## CrPSe$_{3}$ (Cmc2$_{1}$)
r2SCAN results
site magnetic moment (max.): 2.90 μB
magnetization: 0.30 T
energy gain of the FM state over the most stable alternative spin configuration: 1 meV per magnetic atom
measured: CrPSe3 (C2/m): ordered moment 3.2 μB (for Cr, 25 K, neutron powder diffraction)

## CoTiTe2 (Cmce)
r2SCAN+rVV10 results
ΔH$_{f}$: -0.55 eV atom⁻¹

## DyCu3S3 (R-3)
r2SCAN results
volume per atom: 17.4 Å³/atom

## BiCrO$_{3}$ (R$\bar{3}$)
r2SCAN+U results
computed minimum direct band gap: 2.45 eV

## Cs$_{2}$MnF$_{4}$ (P2$_{1}$/m)
PBE results
ρ: 3.59 g/cm³
signed distance to the hull of all other phases (positive above): 51 meV per atom
E$_{coh}$: 3.96 eV atom⁻¹

## Ba$_{2}$SrTeO$_{6}$ (I4/m)
r2SCAN results
net magnetization: 0.00 μB per atom

## Ca$_{2}$Co$_{3}$Ni$_{3}$B$_{4}$ (P6/mmm)
r2SCAN results
net magnetization: 0.00 μB per atom

## KNaO (P4/nmm)
the RPA on the volume (on PBEsol's orbitals) results
RPA atomic volume: 16.50 Å³/atom